SrNiCuGa (space group R3m) by HSE06 -> E_form -0.3 eV per atom
orthorhombic MgLu2O4 (space group Cmce) by SevenNet-0 (machine-learned potential) -> lowest optical-branch frequency at the BZ center (negative for an imaginary mode) -162.5 cm⁻¹
tetragonal HfV3P2 (space group I4mm), +1.5% (110) biaxial strain, out-of-plane dimension fixed by HSE06 -> calculated band-gap energy 0.0 eV
WPtNi2 (space group I-4m2) by LDA -> density of states within about 0.2 eV of the Fermi energy 0.673 states/eV per atom, mean magnitude of the group velocity on the Fermi surface 3.103 10⁵ m/s
orthorhombic Sr2IrRuFe2Ge4 (space group C222) by LDA (remark: doubtful: it includes the strain energy of another functional's geometry) -> alloy formation enthalpy from the I-4m2 parent compounds SrRuFeGe2 and SrIrFeGe2 1.210 meV/atom
monoclinic BeCuGaS3 (space group Cm) by r2SCAN+SOC -> volume per atom 17 Å³/atom
monoclinic CsKH2S2 (space group Pm), biaxially strained by +2% in the (100) plane by optB88-vdW -> volume per atom 27 Å³/atom
cubic Na (space group Im-3m), biaxially strained by -1.5% in the (111) plane by HSE06 (remark: doubtful: the k-mesh, or the interpolation on it, may be too coarse) -> E(ε) − E(0) 1.023 meV/atom
RbCu3TeSe (space group P3m1) by rSCAN -> me* 0.38 m_0
HfZrTiS6 (space group P3m1), -1.5% uniaxial strain along [11-20] by HSE06+D3(BJ) -> calculated Eg^dir 1.056 eV, E(ε) − E(0) 2.192 meV/atom, σ_uniaxial (tensile > 0) -2.348 GPa
rhombohedral InGaN2 (space group R3m) by PBE0-1/3 -> calculated band-gap energy 2.6 eV [experiment: In0.5Ga0.5N (alloy, wurtzite, P63mc): band gap 1.75 eV (film, 295 K, optical absorption)]
tetragonal Hf4PtAg (space group P4/mmm) by MACE-MPA-0 (machine-learned potential) -> E_form -0.4 eV per atom